At the HSE06 level, 21H-CSi in P3m1 (-1.5% biaxial strain parallel to (0001)) shows a computed energy band gap of 2.4 eV. Experiment gives unstrained CSi (α (wurtzite), P63mc) a band gap of 3.3 eV (indirect).
According to MS0, hexagonal GeN$_{2}$Sc$_{3}$ in P6$_{3}$/mmc (at a pressure of 6 GPa) has a computed energy band gap of 0.0 eV.
At the SCAN0 level, orthorhombic SiTe in Cmc2$_{1}$ (+0.75% strain applied along the [001] axis) shows a computed energy band gap of 1.7 eV. In experiments on unstrained SiTe (amorphous), the optical gap is 1.24 eV (mobility edge to mobility edge transition, pump-probe reflectivity).
According to r2SCAN+D3(BJ), Mg6SnAl in P4/mmm (+1.5% biaxial strain in the (100) plane) has a computed energy band gap of 0.0 eV.
According to BLYP, trigonal GaLa$_{3}$O$_{9}$Y$_{2}$ in P3m1 has a computed energy band gap of 1.4 eV.
At the PBEsol level, rhombohedral Ge$_{2}$Si$_{3}$Sn$_{2}$ in R3m (-1.6% biaxial strain parallel to (0001)) shows a computed energy band gap of 0.0 eV.
According to LDA, D024 TiPt3 in P63/mmc (+1.5% biaxial strain in the (10-10) plane) has a computed energy band gap of 0.0 eV.
According to HSE06, rhombohedral Ag$_{2}$Cl$_{6}$KP in R3 (+1% biaxial strain parallel to (0001)) has a computed energy band gap of 3.9 eV.
At the r2SCAN level, monoclinic CuLi$_{2}$S$_{4}$Sb in Pc ((001) plane strained biaxially by +2%, remaining dimensions unchanged) shows a computed energy band gap of 1.2 eV.
According to HSE06, hexagonal NTi in P-6m2 (cell parameters taken from MoN) has a computed energy band gap of 0.0 eV. When unstrained NTi (rock-salt (B1), Fm-3m) is measured, the band gap is 0 eV (a metal, no gap).
At the WC level, tetragonal AuCaIn$_{3}$ in I4mm shows a computed energy band gap of 0.0 eV.
According to HSE06, Hf7P3 in P63mc has a computed energy band gap of 0.0 eV.
According to evGW0@r2SCAN, trigonal MoO$_{9}$Pb$_{3}$Y$_{2}$ in P-3m1 has a computed energy band gap of 3.0 eV.
At the HSE06 level, cubic HfPd$_{4}$Zn in F-43m shows a computed energy band gap of 0.0 eV.
At the rVV10 level, TiFe4Ir in F-43m (+2.4% uniaxial strain along [001], other dimensions held) shows a computed energy band gap of 0.0 eV.
According to rev-vdW-DF2, monoclinic PtS$_{8}$SnTi$_{2}$ in P2/m (+0.5% biaxial strain parallel to (001)) has a computed energy band gap of 0.0 eV.
At the PBEsol level, rhombohedral AlBa$_{4}$Zn$_{2}$ in R-3m shows a computed energy band gap of 0.0 eV.
According to HSE06, 8H-SZn (initial symmetry P63mc) has a computed energy band gap of 3.3 eV. Measurements on it find a band gap of 3.83 eV (8H).
At the MS0 level, rhombohedral C$_{3}$NV$_{6}$ in R3 shows a computed energy band gap of 0.0 eV.
At the PBE0 level, tetragonal Ba$_{4}$Bi$_{2}$S in I4/mmm (at a pressure of 3 GPa) shows a computed energy band gap of 1.7 eV.
At the PBEsol level, monoclinic Hf$_{3}$Ni$_{4}$Zn$_{2}$ in C2/m shows a computed energy band gap of 0.0 eV.
At the r2SCAN level, tetragonal FePt$_{5}$Zn$_{4}$ in P4/mmm shows a computed energy band gap of 0.0 eV.
According to rVV10, C7H4F2Se in P21/m has a computed energy band gap of 1.1 eV.
At the HSEsol level, monoclinic O$_{6}$Si$_{2}$Sn in C2 (cell parameters taken from Si$_{2}$GeO$_{6}$) shows a computed energy band gap of 5.1 eV.
At the r2SCAN level, rhombohedral Si$_{4}$Zr$_{5}$ in R-3m (+0.75% biaxial strain parallel to (0001)) shows a computed energy band gap of 0.0 eV.
At the HSE06 level, rhombohedral Be$_{2}$Hg$_{3}$S$_{5}$ in R3m shows a computed energy band gap of 1.1 eV.
According to PBEsol, CdAuSn in F-43m has a computed energy band gap of 0.0 eV.
At the DD-RSH-CAM level, orthorhombic HfO$_{2}$ in Pbcn (-0.75% strain applied along the [001] axis) shows a computed energy band gap of 7.6 eV. In experiments on unstrained HfO2 (phase not stated), the band gap is 6.07 eV.
According to SCAN, Na2GaH5 in P4/mmm has a computed energy band gap of 0.7 eV.
According to r2SCAN+D3(BJ), 1T-Te$_{2}$Ti in P-3m1 (-3% biaxial strain parallel to (11-20)) has a computed energy band gap of 0.0 eV. When unstrained Te2Ti (P-3m1) is measured, the band gap is 0 eV (metallic, no gap).
According to LDA, CaPdO3 in P63/mmc (at 8 GPa) has a computed energy band gap of 1.2 eV.
According to LDA, orthorhombic AuLiSe in Cmcm (remark: doubtful: it relaxed to a cell whose proportions differ from the given one's by over 8%) has a computed energy band gap of 0.7 eV.